La2AgCu (space group Amm2) | HSE | calculated band gap Eg 0.00 eV
Y3AuAl3Si2 (space group P-62m) | HSEsol | calculated band gap Eg 0.00 eV
Zr2TaCN (space group C2), in the Zr2VCN lattice | GGA-PBEsol | calculated band gap Eg 0.00 eV
In3Al3Sb2As4 (space group P3m1), at 3 GPa | PBEsol+SOC (remark: doubtful: the gap is so narrow that the bands may be crossed or inverted) | calculated band gap Eg 0.09 eV
GaAlN2 (space group Pmc21), (001) in-plane biaxial strain of -1% | DD-RSH-CAM | calculated band gap Eg 5.07 eV
BaTlSb (space group Cmc21) | HISS+SOC | calculated band gap Eg 0.92 eV
CaMgZn2Al2 (space group P-3m1) | r²SCAN | calculated band gap Eg 0.00 eV
stannite-type Cu2HgGeS4, ε_biax = +1% in the (110) plane, all other strains zero | PBE0 | calculated band gap Eg 1.72 eV; vs expt.: unstrained Cu2HgGeS4 (high-temperature orthorhombic, Pmn21): band gap 1.6 eV
ZrRu3O8 (space group Immm) | HSE | calculated band gap Eg 0.00 eV
AlNbO4 (aluminum niobate) (space group P2/c), (100) in-plane biaxial strain of -2% | HSE | calculated band gap Eg 4.87 eV
Rb2As2Cl3F5 (space group P1) | HSE | calculated band gap Eg 5.53 eV
HfSnS4 (space group I-4) | HSE | calculated band gap Eg 2.55 eV
Mg4CoPt3Sb4 (space group P-43m) | r²SCAN | calculated band gap Eg 0.00 eV
Hf3SnO8 (space group P-43m) | r²SCAN-L | calculated band gap Eg 4.21 eV
LaZrNO2 (space group I212121) | r²SCAN+D3(BJ) | calculated band gap Eg 2.68 eV; vs expt.: LaZrNO2 (Pnma): band gap 2.8 eV
LaLu3S4TeSe (space group P1) | HSE | calculated band gap Eg 2.64 eV
Al2NP (space group Pmc21), -4.5% [010] uniaxial strain, lateral dimensions fixed | HSE | calculated band gap Eg 1.67 eV
Zn4Se2STe (space group Cm) | r²SCAN | calculated band gap Eg 1.31 eV
Rb2HOBr (space group P21/m), uniaxial [001] strain of +1% | rMS-RPBEl | calculated band gap Eg 3.95 eV
MgIn2Se4 (magnesium indium selenide) (space group I-42m) | GW (G0W0@HSE06) | calculated band gap Eg 2.42 eV
Ge3Se2Te (space group C2/c) | PBEsol0 | calculated band gap Eg 0.96 eV
SnGeSTe (space group R3m), (0001) in-plane biaxial strain of +0.8% | GW (G0W0@HSE06) (remark: doubtful: the gap is so narrow that the bands may be crossed or inverted) | calculated band gap Eg 0.12 eV
MnO (manganese(II) oxide) (space group Cmc21) | HSE (remark: doubtful: it relaxed to a cell whose proportions differ from the given one's by over 8%) | calculated band gap Eg 1.95 eV; vs expt.: MnO (Fm-3m): band gap 4.1 eV (powder, O K-edge x-ray emission and absorption)
AgCu6In (space group P-6m2) | r²SCAN+D3(BJ) | calculated band gap Eg 0.00 eV
CdPb2As2 (space group R-3m) | HSE12s | calculated band gap Eg 0.00 eV
AlPd3 (space group Pm-3m) | HISS | calculated band gap Eg 0.00 eV
PbO (lead(II) oxide) (space group Imm2), (001) in-plane biaxial strain of -0.8% | B1WC | calculated band gap Eg 2.06 eV; vs expt.: unstrained PbO (α-PbO litharge, tetragonal, P4/nmm): band gap 1.92 eV
In2Al2PSb3 (space group R3m), (0001) in-plane biaxial strain of -3% | HSE | calculated band gap Eg 0.00 eV
BaSrMgAs2 (space group Cmc21), under 2 GPa pressure | HISS+SOC | calculated band gap Eg 1.61 eV
Sr4PtPd (space group C2/m) | HSE | calculated band gap Eg 0.00 eV
NbCo3Al2 (space group P4/mmm), under 10 GPa pressure | HSE | calculated band gap Eg 0.00 eV
K4SSe (space group P4/mmm) | evGW@r²SCAN | calculated band gap Eg 4.68 eV